| Crystal | Symmetry | Case | Functional | Remark | Result | experiment |
|---|---|---|---|---|---|---|
| Sr6STeSe4 | C2/m | in the Ba6STeSe4 lattice | r²SCAN | - | calculated min. direct gap 2.821 eV | - |
| Ba5Sb2OS | P4/mmm | - | AM05 | - | calculated min. direct gap 0.849 eV | - |
| MgSc2SnO6 | R3 | at 4 GPa | HSE06 | - | calculated min. direct gap 5.745 eV | - |
| TlPS2Se2 | C2 | in the InPS2Se2 lattice | HSE06 | - | calculated min. direct gap 1.725 eV | - |
| brookite (titanium dioxide) | - | uniaxially strained by -0.8% along [001] | HSE06 | - | calculated min. direct gap 3.870 eV | unstrained TiO2 (brookite, Pbca): band gap 3.2 eV |
| MgCd2Te3 | Cmc21 | -1.5% uniaxial strain along [001] | LDA | - | calculated min. direct gap 1.061 eV | - |
| CdAg2TiS4 | I-4 | - | OFR2 | - | calculated min. direct gap 1.591 eV | - |
| Bi2O3 | R3m | - | HSEsol | - | calculated min. direct gap 3.689 eV | Bi2O3 (β, tetragonal, P-421c): band gap 2.58 eV |
| gallium tantalate | Cmmm | - | HSE06 | - | calculated min. direct gap 3.576 eV; orientationally averaged effective hole mass (harmonic average) 1.684 m_e | - |
| TeOF2 | P1 | - | optB86b-vdW | doubtful: it relaxed to a cell whose proportions differ from the given one's by over 8% | calculated min. direct gap 2.934 eV | - |
| WSTe | R3m | -1.5% equibiaxial strain in (0001), other strain components zero | HSE06+D3(BJ) | - | calculated min. direct gap 2.013 eV | - |
| Hg2SeS | C2/m | - | r²SCAN | - | calculated min. direct gap 0.571 eV | - |
| SnAlF5 | Immm | - | LDA | - | calculated min. direct gap 4.177 eV | - |
| ZnCd2S2Se | P1 | - | PBEsol0 | - | calculated min. direct gap 2.181 eV | - |
| AlScIn2N4 | R-3m | - | HSE06 | - | calculated min. direct gap 2.917 eV | - |
| tellurium dioxide | Fdd2 | - | HSE06 | - | calculated min. direct gap 5.270 eV | TeO2 (alpha-TeO2 (paratellurite), P41212): smallest direct gap 3.79 eV (powder, diffuse reflectance spectroscopy) |